{"compound": "Mg2Mn2VO5", "space_group": "Immm", "method": "r²SCAN+U", "largest atomic moment [μB]": 4.19, "magnetisation [T]": 0.00, "lead of parallel spins over the best other order [meV per magnetic atom]": -138}
{"compound": "MnPdGe2", "space_group": "Pmn21", "method": "DFT (r2SCAN)", "largest atomic moment [μB]": 3.27, "magnetisation [T]": 0.54, "size of the spin polarisation at Fermi level [%]": 29, "lead of parallel spins over the best other order [meV per magnetic atom]": 11}
{"compound": "SnCr2O5", "space_group": "R-3m, no. 166", "method": "r²SCAN+U+rVV10", "largest atomic moment [μB]": 2.42, "magnetisation [T]": 0.00, "lead of parallel spins over the best other order [meV per magnetic atom]": -23}
{"compound": "La2FeRhTe6", "space_group": "Pmn21", "method": "r²SCAN+rVV10", "largest atomic moment [μB]": 3.14, "magnetisation [T]": 0.14, "size of the spin polarisation at Fermi level [%]": 60, "lead of parallel spins over the best other order [meV per magnetic atom]": 12}
{"compound": "NaLi2NiCO7P", "space_group": "P2_1, no. 4", "method": "r²SCAN+U", "largest atomic moment [μB]": 1.71, "magnetisation [T]": 0.00, "lead of parallel spins over the best other order [meV per magnetic atom]": -4}
{"compound": "Fe3Nb5", "space_group": "Im-3m, no. 229", "method": "DFT (r2SCAN)", "largest atomic moment [μB]": 2.22, "magnetisation [T]": 0.35, "size of the spin polarisation at Fermi level [%]": 25, "lead of parallel spins over the best other order [meV per magnetic atom]": 23}
{"compound": "YFeSc2O6", "space_group": "Pc", "method": "r²SCAN+U", "largest atomic moment [μB]": 3.96, "magnetisation [T]": 0.00, "lead of parallel spins over the best other order [meV per magnetic atom]": -162}
{"compound": "AgZrO3", "space_group": "P-1", "method": "DFT (r2SCAN)", "largest atomic moment [μB]": 0.40, "magnetisation [T]": 0.00}
{"compound": "CaTi2O4", "space_group": "Cmcm", "method": "r²SCAN+U", "largest atomic moment [μB]": 0.64, "magnetisation [T]": 0.00, "lead of parallel spins over the best other order [meV per magnetic atom]": -112}
{"compound": "Fe2Co3Ba3O12", "space_group": "Ia-3d, no. 230", "method": "r²SCAN+U", "largest atomic moment [μB]": 3.90, "magnetisation [T]": 0.21, "lead of parallel spins over the best other order [meV per magnetic atom]": -320}
{"compound": "Fe3BiO6", "space_group": "Pbcm, no. 57", "method": "r²SCAN+U+rVV10", "largest atomic moment [μB]": 3.94, "magnetisation [T]": 0.00, "lead of parallel spins over the best other order [meV per magnetic atom]": -147}
{"compound": "MnNa4O4", "space_group": "P-42_1c, no. 114", "method": "r²SCAN+U", "largest atomic moment [μB]": 2.43, "magnetisation [T]": 0.00, "lead of parallel spins over the best other order [meV per magnetic atom]": -2}
{"compound": "ordered NiSe0.5S0.5", "space_group": "P-6m2, no. 187", "method": "r²SCAN+rVV10", "largest atomic moment [μB]": 1.16, "magnetisation [T]": 0.00}
{"compound": "MnCu2", "space_group": "Pbcm", "method": "DFT (r2SCAN)", "largest atomic moment [μB]": 3.68, "magnetisation [T]": 0.00, "size of the spin polarisation at Fermi level [%]": 0.00, "lead of parallel spins over the best other order [meV per magnetic atom]": -269}
{"compound": "TiAl2S4", "space_group": "P-4m2, no. 115", "method": "r²SCAN+rVV10", "largest atomic moment [μB]": 0.67, "magnetisation [T]": 0.00, "size of the spin polarisation at Fermi level [%]": 0.00, "lead of parallel spins over the best other order [meV per magnetic atom]": -11}
{"compound": "IrAu2O3", "space_group": "Pmn2_1, no. 31", "method": "DFT (r2SCAN)", "remark": "the magnetic order is undecided", "largest atomic moment [μB]": 0.22, "magnetisation [T]": 0.01, "size of the spin polarisation at Fermi level [%]": 3, "lead of parallel spins over the best other order [meV per magnetic atom]": 0.0}
{"compound": "ZnMn2WO6", "space_group": "R3", "method": "r²SCAN+U+rVV10", "largest atomic moment [μB]": 4.15, "magnetisation [T]": 0.00, "lead of parallel spins over the best other order [meV per magnetic atom]": -19}
{"compound": "VSnO2", "space_group": "Pc, no. 7", "method": "r²SCAN+U+rVV10", "remark": "the magnetic order is undecided", "largest atomic moment [μB]": 1.50, "magnetisation [T]": 0.00, "size of the spin polarisation at Fermi level [%]": 0.00, "lead of parallel spins over the best other order [meV per magnetic atom]": -5}
{"compound": "Mo2ThAcRa4O12", "space_group": "Pm, no. 6", "method": "hybrid DFT (HSE06)", "largest atomic moment [μB]": 0.65, "magnetisation [T]": 0.00}
{"compound": "HfNiCu2O6", "space_group": "R3, no. 146", "method": "r²SCAN+U", "largest atomic moment [μB]": 1.52, "magnetisation [T]": 0.23, "lead of parallel spins over the best other order [meV per magnetic atom]": -62}
{"compound": "L21 GaMnIr2", "method": "DFT (r2SCAN)", "largest atomic moment [μB]": 3.78, "magnetisation [T]": 0.00, "size of the spin polarisation at Fermi level [%]": 0.00, "lead of parallel spins over the best other order [meV per magnetic atom]": -19}
{"compound": "HfPd2CoO6", "space_group": "C2/m, no. 12", "method": "r²SCAN+U", "largest atomic moment [μB]": 2.58, "magnetisation [T]": 0.00, "size of the spin polarisation at Fermi level [%]": 0.00, "lead of parallel spins over the best other order [meV per magnetic atom]": -4.1}
{"compound": "Mn12Ti12C5", "space_group": "F-43m, no. 216", "method": "DFT (r2SCAN)", "remark": "the magnetic order is undecided", "largest atomic moment [μB]": 3.14, "magnetisation [T]": 0.30, "size of the spin polarisation at Fermi level [%]": 29}
{"compound": "SrFe2OS2", "space_group": "Pmmn", "method": "DFT (r2SCAN)", "largest atomic moment [μB]": 2.93, "magnetisation [T]": 0.00, "lead of parallel spins over the best other order [meV per magnetic atom]": -78, "expt.": "ordered moment 3.3 μB (for Fe, 10 K, neutron powder diffraction)"}
{"compound": "Ti2Hf", "space_group": "P6/mmm, no. 191", "method": "DFT (r2SCAN)", "largest atomic moment [μB]": 0.71, "magnetisation [T]": 0.00, "size of the spin polarisation at Fermi level [%]": 0.00, "lead of parallel spins over the best other order [meV per magnetic atom]": -15}
{"compound": "Pb8Au2Pd6CoZr8", "space_group": "P-42m, no. 111", "method": "DFT (PBEsol)", "remark": "the magnetic order is undecided", "largest atomic moment [μB]": 0.92, "magnetisation [T]": 0.02, "size of the spin polarisation at Fermi level [%]": 38, "lead of parallel spins over the best other order [meV per magnetic atom]": 2}
{"compound": "CuTiSr", "space_group": "I4/mmm, no. 139", "method": "DFT (r2SCAN)", "remark": "the magnetic order is undecided", "largest atomic moment [μB]": 0.05, "magnetisation [T]": 0.01, "size of the spin polarisation at Fermi level [%]": 4}
{"compound": "WNbO4", "space_group": "P2/c, no. 13", "method": "r²SCAN+U", "largest atomic moment [μB]": 1.45, "magnetisation [T]": 0.00, "lead of parallel spins over the best other order [meV per magnetic atom]": -111}
{"compound": "SnY3", "space_group": "Pm-3m, no. 221", "method": "DFT (r2SCAN)", "largest atomic moment [μB]": 0.54, "magnetisation [T]": 0.25, "size of the spin polarisation at Fermi level [%]": 40, "lead of parallel spins over the best other order [meV per magnetic atom]": 28}
{"compound": "ZrGa2NiN4", "space_group": "Pmn2_1, no. 31", "method": "DFT (r2SCAN)", "largest atomic moment [μB]": 1.43, "magnetisation [T]": 0.00, "lead of parallel spins over the best other order [meV per magnetic atom]": -38}
{"compound": "VNb2O5", "space_group": "C2/c, no. 15", "method": "r²SCAN+U", "largest atomic moment [μB]": 2.14, "magnetisation [T]": 0.00, "lead of parallel spins over the best other order [meV per magnetic atom]": -8}
{"compound": "RuBaF6", "space_group": "R-3, no. 148", "method": "DFT (r2SCAN)", "remark": "the magnetic order is undecided", "largest atomic moment [μB]": 1.16, "magnetisation [T]": 0.20, "lead of parallel spins over the best other order [meV per magnetic atom]": 0.0}